Formula & Symmetry & System & Theory & Result & experimental value \\
\hline
rhombohedral KBiSe$_{2}$ & R-3m & - & r2SCANh & computed band gap 1.89 eV & optical gap 1.09 eV (at room temperature, by diffuse reflectance, on a powder) \\
β-RuP4 & P-1 & - & r²SCAN & volume 15.6 Å³ per atom & volume 15.44 Å³/atom (diffraction) \\
Er$_{2}$CdS$_{4}$ spinel & - & - & GGA-PBE & volume 25.2 Å³ per atom & volume 24.42 Å³/atom (diffraction) \\
tetragonal SnO & - & - & LAK & energy of formation -1.38 eV per atom & formation enthalpy -285.8 kJ/mol, or -1.481 eV/atom (298 K) \\
FeB-type LaSi & - & - & GGA-PBE & energy of formation -0.74 eV per atom & formation enthalpy -130 kJ/mol (298 K) \\
Pt & - & - & RPBE & longitudinal speed of sound 3.79 km/s; transverse speed of sound 1.52 km/s; Debye temperature 204 K & longitudinal speed of sound 3.96 km/s (298 K), transverse speed of sound 1.67 km/s (polycrystal, 293 K), Debye temperature 240 K (compiled low-temperature limit) \\
tetragonal WOCl$_{4}$ & I4 & - & PET-MAD (a learned potential that was trained on r2SCAN), at its own relaxed structure and not DFT's & volume 25.3 Å³ per atom & volume 23.94 Å³/atom (diffraction) \\
orthorhombic NaNO$_{2}$ & Imm2 & - & RPBE & bulk modulus 19 GPa & bulk modulus 21.9 GPa (single crystal, diamond-anvil single-crystal XRD) \\
orthorhombic perovskite NdScO$_{3}$ & - & - & HSE & isotropic shear modulus 89.6 GPa; isotropic Young's modulus 229 GPa; isotropic Poisson's ratio 0.280; elastic constant C11 294 GPa; elastic constant C12 116 GPa; elastic constant C13 127 GPa & - \\
olivine-type Mg$_{2}$GeSe$_{4}$ & - & on the r2SCAN structure & LC-ωPBE & computed band gap 7.09 eV & band gap 2.02 eV (orthorhombic, single crystal) \\
AlB2-type UB$_{2}$ & - & - & r²SCAN & spin moment of U 1.02 μB & - \\
rock-salt LiBr & - & on the r2SCAN structure & PBE0 & computed least direct gap 6.90 eV & band gap 7.6 eV \\